{"formula": "zincblende Ge0.5Si0.5", "sg": "F-43m", "case": "hydrogen in an interstitial position", "xc": "the study of a defect (r²SCAN+rVV10, against HSE06's band edges)", "defect formation energy at mid-gap under the most favorable growth conditions [eV]": 2.05}
{"formula": "(211)-oriented In2V2O7 surface", "sg": "Fd-3m", "xc": "r2SCAN", "remark": "perhaps lowered by a distortion", "specific surface energy [J/m2]": 0.82}
{"formula": "ordered CuGaSe0.5S1.5", "sg": "C2", "observed": "CuGaSe0.5S1.5 (alloy, I-42d): band gap 2.29 eV (experimental value quoted from Samanta)", "xc": "HSE06", "theoretical energy band gap [eV]": 1.94}
{"formula": "(101)-oriented silicon ditelluride surface", "sg": "I4_1/a", "xc": "r²SCAN+rVV10", "specific surface energy [J/m2]": 0.17}
{"formula": "Zr3NiSi3", "sg": "C2/m", "xc": "r2SCAN", "rigidity modulus [GPa]": 96, "modulus of elasticity in tension [GPa]": 241}
{"formula": "KCuHfTeSe2", "sg": "C2/m", "xc": "r2SCAN", "average volume per atom [Å³ per atom]": 26.6}
{"formula": "Hf2In2N", "sg": "R-3m", "xc": "r2SCAN", "mass per unit volume [g cm⁻³]": 10.70, "cohesive energy of the solid [eV per atom]": 5.36, "density of states at the Fermi level [per eV per atom]": 0.345}
{"formula": "Fe2CoGe", "sg": "Cmcm", "xc": "r2SCAN", "average volume per atom [Å³ per atom]": 12.2}